* 3R-MoSe₂, 300 K: r2SCAN+rVV10 lattice thermal conductivity (k_L) 34 W m⁻¹ K⁻¹, lattice thermal conductivity κ_l in the absence of isotopic disorder 37 W m⁻¹ K⁻¹, lattice thermal conductivity κ_L for 100 nm grains 14 W m⁻¹ K⁻¹, phonon thermal diffusivity D_ph 18 mm²/s, C_V 1.84 MJ/(m³ K), specific-heat-weighted anharmonic phonon linewidth in percent of frequency 0.31 [experiment: MoSe2 (P63/mmc): thermal conductivity 35 W/(m K) (in the basal plane, 295 K, time-domain thermoreflectance)]